DFT (PBE) run on Ti8NiCu3 [P4/mmm] finished: maximum spin magnetic moment on a single atom = 0.000 μB
DFT (PBEsol) run on orthorhombic Pt2NiGe2 [Amm2], under an applied pressure of 7.5 GPa finished: DOS within ~0.2 eV of EF = 0.399 states/eV per atom
PW91 run on tetragonal CoNiAl2 [P4/mmm], shear strain of +4.5% between the [100] and [001] directions finished: theoretical E_gap = 0.00 eV
PET-OMAD-S (machine-learned potential) run on monoclinic Zr2WVN4 [Cm] finished: Hill shear modulus = 153.3 GPa, Hill-averaged Young's modulus = 387.2 GPa, ν (Hill average) = 0.263, polycrystalline longitudinal sound velocity = 7.195 km/s, speed of sound (shear waves, polycrystal) = 4.083 km/s, Debye characteristic temperature from elastic data = 613.7 K
DFT (PBEsol) run on shandite-type Ni3Sn2S2 finished: mean atomic volume = 15.8 Å³/atom; vs lab value: volume 16.19 Å³/atom (diffraction)
rev-vdW-DF2 run on orthorhombic GaAl7N8 [Pmm2], uniaxial strain ∥ [001]: +1% finished: theoretical E_gap = 3.20 eV
DFT (PBEsol) run on L12 Pt3Ag [Pm-3m], ε_biax = +1.5% in the (110) plane, all other strains zero (remark: doubtful) finished: ⟨vF⟩ = 3.876 10⁵ m/s
CHGNet 0.3.0+D3(BJ) (machine-learned potential) run on α-LiAlO2 [R-3m], +2.4% uniaxial strain along [1-100], other dimensions held finished: E(ε) − E(0) = 5.132 meV atom⁻¹, uniaxial stress (+ tensile, − compressive) = 8.409 GPa
DFT (PBE) run on rhombohedral TaNb2WGe4 [R3m] finished: theoretical E_gap = 0.00 eV
DFT (PBE) run on cubic Zn2Ta2O7 [Fd-3m] finished: density = 7.361 g cm⁻³, mean nearest-neighbour (NN) spacing = 2.040 Å, lattice parameter a = 10.29 Å, avg. NN distance at the Zn site (2 neighbors) = 2.229 Å
rSCAN run on orthorhombic HfSn2SiO8 [Pmmm], ε_biax = +2% in the (001) plane, all other strains zero finished: CBM effective mass = 0.28 m_e
optB88-vdW run on orthorhombic Ta2NbWAl12 [Pmmm] finished: DOS within ~0.4 eV of EF = 0.236 states/eV per atom